Computed values

Crystal; Symmetry; Case; Theory; Remark; Result; measured
AlGaAs2; P-3m1, No. 164; -; r²SCAN; -; density of states within about 0.2 eV of the Fermi level 0.410 states/eV per atom; -
α-LiBi; -; external pressure of 1 GPa; GGA-PBEsol; doubtful; density of states within about 0.2 eV of the Fermi level 0.314 states/eV per atom; -
Sn5Ge3Pb2; Cm; -; revTPSS; -; density of states within about 0.2 eV of the Fermi level 0.115 states/eV per atom; -
SbNiTe3; C2/m, No. 12; external pressure of 4.5 GPa; r2SCAN+rVV10; -; density of states within about 0.2 eV of the Fermi level 0.459 states/eV per atom; -
AgAl; P-6m2, No. 187; -; GGA-PBE; -; "density of states within about 0.2 eV of the Fermi level 0.241 states/eV per atom; mean Fermi velocity 9.911 10⁵ m/s"; -
AsNbS4; P-6m2, No. 187; -; PBE+D3(BJ); -; density of states within about 0.2 eV of the Fermi level 0.669 states/eV per atom; -
Nb2RuCu; P4/mmm; -3% uniaxial strain along [001]; GGA-PBEsol; -; "density of states within about 0.2 eV of the Fermi level 0.803 states/eV per atom; mean Fermi velocity 2.967 10⁵ m/s; energy relative to the unstrained cell 4.573 meV/atom; uniaxial stress, positive in tension -2.917 GPa"; -
Co4HfZrSi4; C2/m, No. 12; +1.5% (100) biaxial strain; GGA-PBE; -; "density of states within about 0.2 eV of the Fermi level 0.618 states/eV per atom; energy relative to the unstrained cell 6.275 meV/atom; mean in-plane stress, positive in tension 4.546 GPa"; -
rutile MoO2; P42/mnm, No. 136; -; LAK; -; "density of states within about 0.2 eV of the Fermi level 0.203 states/eV per atom; spin polarisation near the Fermi level 100 %; largest spin moment on one atom 1.924 μB"; -
TaMoSSe3; P3m1, No. 156; -; r2SCAN+rVV10; -; density of states within about 0.2 eV of the Fermi level 0.419 states/eV per atom; -
Cu2SnGeO6; R3; -; LDA; -; "density of states within about 0.2 eV of the Fermi level 0.571 states/eV per atom; spin polarisation near the Fermi level -98.22 %; largest spin moment on one atom 0.640 μB"; -
Mn3SnC; Pm-3m; +1.2% biaxial strain in the (111) plane; GGA-PBEsol; -; "density of states within about 0.2 eV of the Fermi level 0.777 states/eV per atom; spin polarisation near the Fermi level -38.24 %; largest spin moment on one atom 1.081 μB; energy relative to the unstrained cell 4.090 meV/atom; mean in-plane stress, positive in tension 4.739 GPa"; unstrained Mn3SnC (cubic antiperovskite, Pm-3m): ordered moment 2.4 μB (powder, for Mn, neutron diffraction)
Sm2YCdZn4; R-3m, No. 166; -; GGA-PBE; -; "density of states within about 0.2 eV of the Fermi level 1.855 states/eV per atom; spin polarisation near the Fermi level 69.74 %; largest spin moment on one atom 5.578 μB"; -
NbAg; Cmmm; on the lattice of MoAg; GGA-PBEsol; -; "density of states within about 0.2 eV of the Fermi level 0.691 states/eV per atom; shear modulus (Hill average) 53.87 GPa; Young's modulus (Hill average) 149.2 GPa"; -
TaTi3Si4; Pmmm, No. 47; -; GGA-PBE; -; density of states within about 0.2 eV of the Fermi level 0.614 states/eV per atom; -
GeH4; Cmcm, No. 63; -; LDA; -; density of states within about 0.2 eV of the Fermi level 0.137 states/eV per atom; -
RbYCuN2; P-4m2, No. 115; -; GGA-PBE; -; "density of states within about 0.2 eV of the Fermi level 0.192 states/eV per atom; spin polarisation near the Fermi level 33.92 %; largest spin moment on one atom 0.328 μB"; -
EuPd2Ge2; P4/nmm; -1.5% biaxial strain in the (110) plane; GGA-PBE; doubtful; "density of states within about 0.2 eV of the Fermi level 1.053 states/eV per atom; spin polarisation near the Fermi level 54.11 %"; -
Hf2Ti3N5; Immm, No. 71; -; GGA-PBE; -; density of states within about 0.2 eV of the Fermi level 0.368 states/eV per atom; -
WRu3N4; P-3m1, No. 164; -; r²SCAN; -; density of states within about 0.2 eV of the Fermi level 0.930 states/eV per atom; -
MgTiH3; Cmcm, No. 63; -; GGA-PBEsol; -; density of states within about 0.2 eV of the Fermi level 0.336 states/eV per atom; -
Fe3Sn; P63/mmc; spins alternating (0001) planes; LDA; -; "density of states within about 0.2 eV of the Fermi level 1.108 states/eV per atom; largest spin moment on one atom 1.954 μB"; Fe3Sn (P63/mmc): ordered moment 2.27 μB (single crystal, for Fe, 2 K, SQUID saturation magnetisation per Fe)
MoSnS3Se; P3m1, No. 156; -; rVV10; doubtful; density of states within about 0.2 eV of the Fermi level 0.243 states/eV per atom; -
Ti4Si3Ge; Fmmm, No. 69; uniaxial [001] strain of +2.4%; r²SCAN; -; "density of states within about 0.2 eV of the Fermi level 0.565 states/eV per atom; energy relative to the unstrained cell 1.390 meV/atom; uniaxial stress, positive in tension 1.526 GPa"; -